DFT results

r2SCAN+rVV10 predicts that GaPt2Se5F (Pnma, orthorhombic) has a mean atomic volume of 20.5 Å^3/atom.

r2SCAN gives AlGa3Mo8Ta4B16 (Pmmm, orthorhombic) a mean atomic volume of 10.3 Å^3/atom.

r2SCAN+rVV10 predicts that Sn2AlSe5F (C2/m, monoclinic) has a mean atomic volume of 23.7 Å^3/atom.

r2SCAN+U gives Ni3VO5 (nickel vanadium oxide) (C2/m, monoclinic) a mean atomic volume of 10.0 Å^3/atom.

r2SCAN gives Li2Ti2VN5 (lithium titanium vanadium nitride) (C2/c, monoclinic) a mean atomic volume of 10.6 Å^3/atom.

r2SCAN+rVV10 predicts that AuRuF7 (gold ruthenium fluoride) (P2_1/c, monoclinic) has a mean atomic volume of 13.6 Å^3/atom.

r2SCAN+rVV10 gives Ge3Se7 (Cc, monoclinic) a mean atomic volume of 28.4 Å^3/atom.

r2SCAN gives AlScMnYO6 (P31m, trigonal) a mean atomic volume of 11.2 Å^3/atom.

r2SCAN gives the Ti-Hg compound TiHg (P4/mmm, tetragonal) a mean atomic volume of 18.6 Å^3/atom. When it is measured, the volume is 18.29 Å³/atom (diffraction).

r2SCAN predicts that Ga3BeCu4Sc4Li3 (R3m, rhombohedral) has a mean atomic volume of 15.1 Å^3/atom.

r2SCAN+rVV10 predicts that AgBi2Te4 (silver bismuth telluride) (C2/m, monoclinic) has a mean atomic volume of 31.6 Å^3/atom.

r2SCAN gives LaYGa2O6 (lanthanum yttrium gallium oxide) (Pmc2_1, orthorhombic) a mean atomic volume of 11.5 Å^3/atom.

r2SCAN gives orthorhombic ZnSnN2 (Pna21) a mean atomic volume of 13.5 Å^3/atom.

r2SCAN predicts that Ca3NbO6 (R-3) has a mean atomic volume of 14.3 Å^3/atom.

r2SCAN+U predicts that Co3MnF12 (cobalt manganese fluoride) (C2/c, monoclinic) has a mean atomic volume of 12.0 Å^3/atom.

r2SCAN predicts that Mn6Nb6Si4BAs (P-62m, hexagonal) has a mean atomic volume of 14.1 Å^3/atom.

r2SCAN+rVV10 predicts that Y2NiSnSe6 (Pbcn) has a mean atomic volume of 22.5 Å^3/atom.

r2SCAN gives Lu2Si2O7 (C2/m) a mean atomic volume of 12.5 Å^3/atom. Experiment gives it a volume of 12.51 Å³/atom (293 K, diffraction).

r2SCAN predicts that MnCoBO5 (P2_1/c, monoclinic) has a mean atomic volume of 8.4 Å^3/atom.

r2SCAN predicts that Ba2Ru2ZnSb4 (barium ruthenium zinc antimonide) (Cmcm, orthorhombic) has a mean atomic volume of 25.9 Å^3/atom.

r2SCAN+U predicts that Cu2GeO4 (I41/a) has a mean atomic volume of 11.7 Å^3/atom.

r2SCAN+rVV10 gives RuSi2O7 (P-1) a mean atomic volume of 13.0 Å^3/atom.

r2SCAN predicts that AlSi2C2N (P6_3mc, hexagonal) has a mean atomic volume of 10.4 Å^3/atom.

r2SCAN+U+rVV10 predicts that CuCoVO4 (R3) has a mean atomic volume of 13.5 Å^3/atom.

HSE06 gives CuNiO2 (copper nickel oxide) (C2/m, monoclinic) a mean atomic volume of 9.6 Å^3/atom.

r2SCAN+rVV10 predicts that ZrSc2O4F2 (Pbca, orthorhombic) has a mean atomic volume of 11.1 Å^3/atom.

r2SCAN predicts that SrO2 (C2/c) has a mean atomic volume of 14.6 Å^3/atom. Experiment gives SrO2 (I4/mmm) a volume of 13.76 Å³/atom (diffraction).

rev-vdW-DF2 predicts that Nb2CuBr2F12 (P-1, triclinic) has a mean atomic volume of 16.4 Å^3/atom.

r2SCAN gives Cu2HfO5 (copper hafnium oxide) (P1, triclinic) a mean atomic volume of 11.8 Å^3/atom.

r2SCAN+U predicts that Cu2Ni2O5 (C2/m) has a mean atomic volume of 9.7 Å^3/atom.

r2SCAN gives BaCu3O4 (barium copper oxide) (P4/mmm, tetragonal) a mean atomic volume of 14.9 Å^3/atom. In experiments on BaCu3O4 (Cmmm), the volume is 14.97 Å³/atom (diffraction).

r2SCAN+rVV10 gives Au2IrWSe6 (P-1) a mean atomic volume of 23.0 Å^3/atom.